{"compound": "HgIn2Te4 (mercury indium telluride)", "space_group": "P-42m, tetragonal", "method": "r2SCAN+D3(BJ)", "average volume per atom [A^3/atom]": 35.4, "expt.": "HgIn2Te4 (I-4): volume = 33.81 Å³/atom (diffraction)"}